Crystal & Space group & System & Method & Remark & Result & expt. \\
\hline
rock salt silver chloride & Fm$\bar{3}$m & - & DFT (PBEsol) & - & average volume per atom 20.2 Å^3/atom & volume = 21.33 Å³/atom (diffraction) \\
trigonal CdZnS$_2$ & P3m1 & biaxially strained by +2.4% in the (10$\bar{1}$0) plane, cell otherwise fixed & mBJ & - & CBM effective mass 0.29 m_0 & - \\
hexagonal ScPbPBr$_2$ & P$\bar{6}$m2 & - & GW (G0W0 from PBE) & - & computed E$_g$ 1.60 eV & - \\
hexagonal RuCu & P$\bar{6}$m2 & - & SevenNet-l3i5 (machine-learned potential) & without LO-TO splitting & highest phonon wavenumber at q = 0 (without LO–TO splitting) 201 cm-1 & - \\
Ca3Ga2N4 & C2/c & - & DFT (PBE) & - & ρ$_{calc}$ 4.151 g cm⁻³; ⟨d$_{NN}$⟩ 2.134 angstrom; a-axis lattice constant 10.70 angstrom; lattice parameter b 8.403 angstrom; unit-cell edge length c 5.618 angstrom; cell angle beta (conventional cell) 91.16 deg & density = 4.211 g/cm³ (α, monoclinic, X-ray density) \\
rhombohedral ZnSiS$_3$ & R3c & - & HSE06@PBE & - & computed minimum direct energy gap 1.251 eV & - \\
tetragonal Sn$_5$MgO$_6$ & P4mm & (001) biaxial strain, ε = -0.8% & r2SCAN+D3(BJ) & - & orientationally averaged effective hole mass (harmonic average) 1.252 m_0; energy difference ΔE with respect to the unstrained lattice 1.518 meV atom⁻¹; ⟨σ$_∥$⟩ (tension positive) -1.597 GPa & - \\
rhombohedral RuCo$_3$Si$_8$ & R$\bar{3}$m & (0001) biaxial strain, ε = +1.2% & SevenNet-0 (machine-learned potential) & - & average volume per atom 13.5 Å^3/atom & - \\
MoReS$_3$Se & - & atomically thin sheet & DFT (PBEsol) & doubtful & electron work function 4.25 eV & - \\
CdCl$_2$ (cadmium chloride) & - & atomically thin sheet, +2% in-plane biaxial strain & vdW-DF2 & - & energy difference ΔE with respect to the unstrained lattice 3.848 meV atom⁻¹; mean normal membrane stress (tension positive) 0.651 N/m & - \\
rhombohedral Zr$_6$CN$_3$ & R3 & +0.75% [0001] uniaxial strain & DFT (r2SCAN) & - & average lateral strain -0.176 % & - \\
trigonal MoReSe$_3$Te & P3m1 & P = 6 GPa & DFT-LDA & - & density of states N(E) averaged over approximately E$_F$ ± 0.2 eV 0.584 states/eV per atom; maximum site-projected spin moment 0.000 μB & - \\
trigonal WMoS$_3$Te & P3m1 & - & DFT-LDA & doubtful: it includes the strain energy of another functional's geometry & ΔH$_f$ -0.76 eV atom⁻¹ & - \\
trigonal tellurium & P3$_2$21 & (0001) biaxial strain, ε = -0.8% & r2SCAN+D3(BJ) & - & softest optical mode frequency at q = 0 (negative if unstable) 87.82 cm-1 & - \\
tetragonal Ni$_3$Ag$_3$Sn$_2$ & P$\bar{4}$m2 & (110) biaxial strain, ε = -2% & DFT (PBE) & - & a-axis lattice constant 4.366 angstrom; unit-cell edge length c 6.677 angstrom; ρ$_{calc}$ 9.633 g cm⁻³; ⟨d$_{NN}$⟩ 2.704 angstrom; shortest bond length from Ag to its first coordination sphere 2.709 angstrom; largest Ag–ligand distance in the first coordination shell 3.338 angstrom & - \\
Rb4Co3ZnF12 & Cmmm & - & DFT (r2SCAN) & - & maximum site-projected spin moment 2.760 μB & - \\
tetragonal LuNbO$_4$ (lutetium niobate) & P$\bar{4}$m2 & P = 12 GPa & MACE-MPA-0 (machine-learned potential) & - & average volume per atom 10.7 Å^3/atom & - \\
orthorhombic MnRh$_2$NiAl$_4$ & Cmmm & - & RPBE & doubtful: it includes the strain energy of another functional's geometry & ΔH$_f$ -0.73 eV atom⁻¹ & - \\
orthorhombic GaVSe$_4$ & Cmmm & - & DFT (PBEsol) & - & ρ$_{calc}$ 5.617 g cm⁻³; ⟨d$_{NN}$⟩ 2.451 angstrom; a-axis lattice constant 8.267 angstrom; lattice parameter b 8.689 angstrom; unit-cell edge length c 3.593 angstrom; ⟨d⟩ from the Se site to its 3 NNs 2.492 angstrom & - \\
trigonal Cu$_2$GaAlO$_4$ & P$\bar{3}$m1 & +0.5% [11$\bar{2}$0] uniaxial strain & DFT-LDA & - & CBM effective mass 0.55 m_0 & - \\
trigonal WMo$_3$N$_4$ & P$\bar{3}$m1 & -1.5% [0001] uniaxial strain & DFT (PBEsol) & - & average volume per atom 9.8 Å^3/atom & - \\
gamma′-Ni$_3$Ga & - & - & DFT (PBE) & without LO-TO splitting & highest phonon wavenumber at q = 0 (without LO–TO splitting) 269 cm-1 & - \\
Ti2NbVN4 & C2/m & +1.6% biaxial strain in the (100) plane & DFT (r2SCAN) & - & a-axis lattice constant 9.904 angstrom; lattice parameter b 3.054 angstrom; unit-cell edge length c 5.291 angstrom; ρ$_{calc}$ 6.235 g cm⁻³; ⟨d$_{NN}$⟩ 2.078 angstrom; shortest bond length from Nb to its first coordination sphere 2.152 angstrom & - \\
cubic Li$_2$ScInI$_6$ & Fm$\bar{3}$m & - & PET-OMat-S (machine-learned potential) & - & softest optical mode frequency at q = 0 (negative if unstable) -134.3 cm-1 & - \\
tetragonal Hf$_2$Ag & I4/mmm & - & RPBE & - & density of states N(E) averaged over approximately E$_F$ ± 0.2 eV 0.418 states/eV per atom; mean magnitude of the group velocity on the Fermi surface 4.526 10⁵ m/s & - \\
tetragonal Mg$_2$SiO$_4$ (magnesium orthosilicate) & I4/mmm & - & DFT (PBE) & - & average volume per atom 9.4 Å^3/atom & Mg2SiO4 (Pnma): volume = 10.34 Å³/atom (diffraction) \\
Ge5S3Te2 & I4/mmm & - & SevenNet-0 (machine-learned potential) & - & ΔH$_f$ -0.09 eV atom⁻¹ & - \\
monoclinic In$_2$GaAlAs$_4$ & Cm & - & DFT (PBE) & - & average volume per atom 26.4 Å^3/atom & - \\
Si8C7Ge & Pm & - & DFT (PBE) & - & density of states N(E) averaged over approximately E$_F$ ± 0.4 eV 0.081 states/eV per atom & - \\
BaCaHf2O6 & P4/mmm & - & DFT (r2SCAN) & - & computed E$_g$ 4.22 eV & - \\
tetragonal Zr$_2$Al & I4/mcm & (001) biaxial strain, ε = -0.5% & EAM (force field) & doubtful: it relaxed to a cell whose proportions differ from the given one's by over 8% & energy difference ΔE with respect to the unstrained lattice 0.302 meV atom⁻¹; ⟨σ$_∥$⟩ (tension positive) -0.453 GPa & - \\
monoclinic PtWSe$_4$ & P2/m & P = 1 GPa & optB88-vdW & - & average volume per atom 22.2 Å^3/atom & - \\